First-principles data

- In4SnSe8 (space group R3m): r²SCAN+rVV10 calculated minimum direct energy gap 0.23 eV
- LiCrSi2O6 (space group C2/c): HSE06 hybrid DFT calculated minimum direct energy gap 5.32 eV, ρ_calc 3.43 g/cc, decomposition energy (negative if stable) 5 meV atom⁻¹
- ilmenite-type MnGeO3: HSE06 hybrid DFT calculated minimum direct energy gap 3.65 eV, calculated energy gap including spin-orbit interaction 3.55 eV
- elpasolite Cs2KGaF6: HSE06 hybrid DFT calculated minimum direct energy gap 8.86 eV
- Zn2Ta2VO8 (space group C2/c): HSE06 hybrid DFT calculated minimum direct energy gap 2.14 eV, calculated energy gap including spin-orbit interaction 2.08 eV
- orthorhombic SrCuO2: r2SCAN meta-GGA calculated minimum direct energy gap 1.14 eV, calculated energy gap including spin-orbit interaction 1.12 eV; vs experiment: band gap = 1.42 eV (single crystal, 300 K, polarized absorption), optical gap = 1.42 eV (roughly, for light polarised along the Cu–O chains, at 300 K, by optical absorption and photoreflectance, on a single crystal)
- tetragonal CsZn4P3 (space group No. 123): HSE06 hybrid DFT calculated minimum direct energy gap 0.89 eV, calculated energy gap including spin-orbit interaction 0.87 eV
- CuMnVO4 (space group Cmcm): r²SCAN+U calculated minimum direct energy gap 1.97 eV
- chalcopyrite NaPN2: HSE06 hybrid DFT calculated minimum direct energy gap 6.32 eV
- Ti(CO3)2 (space group P21/c): HSE06 hybrid DFT calculated minimum direct energy gap 3.47 eV, ρ_calc 2.50 g/cc, decomposition energy (negative if stable) 38 meV atom⁻¹
- tetragonal FeIrO4 (space group No. 109): HSE06 hybrid DFT calculated minimum direct energy gap 1.37 eV, ρ_calc 8.24 g/cc, decomposition energy (negative if stable) 50 meV atom⁻¹
- high-temperature GeSe2: r²SCAN+rVV10 calculated minimum direct energy gap 1.85 eV; vs experiment: band gap = 2.5 eV (crystalline)
- monoclinic Mg2CdTe3 (space group No. 9): r²SCANh calculated minimum direct energy gap 2.89 eV, ρ_calc 4.41 g/cc, decomposition energy (negative if stable) 3 meV atom⁻¹
- monoclinic SrS3 (space group No. 7): HSE06 hybrid DFT calculated minimum direct energy gap 2.28 eV, calculated energy gap including spin-orbit interaction 2.27 eV
- YZnPO (space group R-3m): HSE06 hybrid DFT calculated minimum direct energy gap 2.09 eV, calculated energy gap including spin-orbit interaction 2.02 eV
- trigonal AgAlP2Se6 (space group No. 149): HSE06 hybrid DFT calculated minimum direct energy gap 2.37 eV
- tetragonal AgAlSnTe4 (space group No. 82): HSE06+D3 calculated minimum direct energy gap 1.73 eV, calculated energy gap including spin-orbit interaction 0.78 eV, ρ_calc 5.81 g/cc, decomposition energy (negative if stable) 27 meV atom⁻¹
- Tm4Zr3O12 (space group P-1): HSE06 hybrid DFT (remark: 4f levels left out) calculated minimum direct energy gap 6.02 eV
- orthorhombic Ca2BiO2(AsO4) (space group No. 36): HSE06 hybrid DFT calculated minimum direct energy gap 4.59 eV, calculated energy gap including spin-orbit interaction 4.19 eV, ρ_calc 5.13 g/cc, decomposition energy (negative if stable) -26 meV atom⁻¹
- tetragonal Gd2HgS4 (space group No. 122): HSE06 hybrid DFT calculated minimum direct energy gap 1.96 eV, calculated energy gap including spin-orbit interaction 1.96 eV
- tetragonal SrTiN2 (space group No. 129): HSE06 hybrid DFT calculated minimum direct energy gap 1.99 eV, calculated energy gap including spin-orbit interaction 1.97 eV, ρ_calc 4.72 g/cc, decomposition energy (negative if stable) -147 meV atom⁻¹; vs experiment: band gap = 1.63 eV (polycrystal, optical absorption edge)
- anatase TiO2: r2SCAN meta-GGA calculated minimum direct energy gap 2.87 eV; vs experiment: smallest direct gap = 3.98 eV (anatase, experiment quoted from earlier work)
- rhombohedral LaAlO3 (space group No. 167): HSE06 hybrid DFT calculated minimum direct energy gap 5.34 eV; vs experiment: band gap = 5.6 eV (single crystal, optical measurement)
- Ra2Ga2O5 (space group Pbca): HSE06 hybrid DFT calculated minimum direct energy gap 4.29 eV